DFT results

ordered Si₀.₅Ge₂.₅N₄ in Cc, -0.8% biaxial strain in the (001) plane
functional: GGA-PBEsol
cell volume per atom: 12.0 Å^3/atom

ZnPbSe₂ in P6̄m2
functional: DFT-LDA
cell volume per atom: 28.8 Å^3/atom

NaH₄BO₄ in P2₁/c, at 2 GPa
functional: PBE+D3(BJ)
cell volume per atom: 8.1 Å^3/atom
measured: NaH4BO4 (P21/c) at ambient pressure: volume = 8.88 Å³/atom (diffraction)

ZnMg₂O₃ in Immm, +1.5% biaxial strain in the (001) plane
functional: GGA-PBEsol
cell volume per atom: 9.7 Å^3/atom

pyrite-type RuS₂ in Pa3̄, at 3 GPa
functional: r²SCAN
cell volume per atom: 14.7 Å^3/atom
measured: RuS2 (Pa-3) at ambient pressure: volume = 14.72 Å³/atom (diffraction)

Ca3Ga2O5Cl2 in I4/mmm
functional: DFT-LDA
cell volume per atom: 13.4 Å^3/atom

SnCuNi₂ in Fm3̄m
functional: GGA-PBEsol
cell volume per atom: 12.8 Å^3/atom
measured: volume = 13.05 Å³/atom (diffraction)

HfSi₃O₈ in Cmmm
functional: GGA-PBEsol
cell volume per atom: 9.0 Å^3/atom

Cd₃SeTe₂ in Cm, +0.5% uniaxial strain along [001]
functional: bond-order (force field)
cell volume per atom: 31.8 Å^3/atom

Sr2CuWO6 in I4/m, -1.5% uniaxial strain along [100]
functional: GGA-PBE
cell volume per atom: 12.8 Å^3/atom
measured: unstrained Sr2CuWO6 (I4/m): volume = 12.32 Å³/atom (diffraction)

InSn5 in F222, +1% biaxial strain in the (001) plane
functional: GGA-PBE
cell volume per atom: 28.7 Å^3/atom

Ga5Al2P2As5 in R3m
functional: PET-MAD-S 1.6+D3(BJ) (machine-learned potential)
cell volume per atom: 21.8 Å^3/atom

SnHfO₄ in Cmmm, +1% biaxial strain in the (001) plane
functional: r²SCAN
cell volume per atom: 12.4 Å^3/atom

Hf₂La₂O₅Se₂ in I4/mmm, at 4 GPa
functional: PET-OMAD-S (machine-learned potential)
cell volume per atom: 17.6 Å^3/atom

BaCa2PbO in P4/mmm, -0.5% biaxial strain in the (100) plane
functional: GGA-PBE
cell volume per atom: 27.2 Å^3/atom

SrKCO₃F in P6̄m2
functional: r²SCAN
cell volume per atom: 16.1 Å^3/atom
measured: volume = 16.07 Å³/atom (293 K, diffraction)

ordered In₀.₃₇₅Ga₀.₆₂₅N in P3m1
functional: GGA-PBEsol
cell volume per atom: 12.9 Å^3/atom

ordered CsAuBr₂.₅Cl₀.₅ in Fmm2
functional: PBE+D3
cell volume per atom: 34.5 Å^3/atom

ordered Mg₀.₅Cd₀.₅S₀.₅Se₀.₅ in P3m1, -1.6% biaxial strain in the (10-10) plane
functional: r²SCAN
cell volume per atom: 25.3 Å^3/atom

TaWCN in Pm
functional: r²SCAN
cell volume per atom: 10.7 Å^3/atom

In₃Au₃Ti₂ in Amm2, at 4.5 GPa
functional: MACE-MPA-0 (machine-learned potential)
cell volume per atom: 18.1 Å^3/atom

Ni2GeSi in Pmc21, -1% biaxial strain in the (100) plane
functional: PET-MAD-S 1.6 (machine-learned potential)
cell volume per atom: 12.5 Å^3/atom

GeO₂ in P6₃/mmc
functional: WC
cell volume per atom: 21.6 Å^3/atom
measured: GeO2 (P42/mnm): volume = 9.22 Å³/atom (diffraction)

GaInO3 in C2/m, at 8 GPa
functional: PET-OMAD-S (machine-learned potential)
cell volume per atom: 11.0 Å^3/atom
measured: GaInO3 (P63/mmc) at ambient pressure: volume = 11.42 Å³/atom (diffraction)